Compound & Space group & System & Theory & Calculated smallest direct gap [eV] & experiment \\
\hline
ScAlSb2 & R3m & - & PBEsol & 1.197 & - \\
TaNbO5 & No. 6 & ε_biax = +2% in the (001) plane, all other strains zero & PBEsol & 2.088 & - \\
HgCd3S2Se2 & P3m1 & -1% biaxial strain in the (0001) plane & HSE06 & 0.877 & - \\
ordered In0.5Al1.5O3 & No. 12 & - & LDA & 3.509 & - \\
SnSi2Ge3 & No. 21 & (001) biaxial strain, ε = +1% & HSE06@PBE & 0.857 & - \\
WSSe & P-6m2 & - & LDA & 1.052 & WSSe (alloy, P63/mmc): optical gap = 1.77 eV (1 layer, micro-photoluminescence peak) \\
Sn3Se5S & - & sheet & PBE & 1.193 & - \\
fluorite-type strontium fluoride & - & - & PBE+D3(BJ) & 6.902 & - \\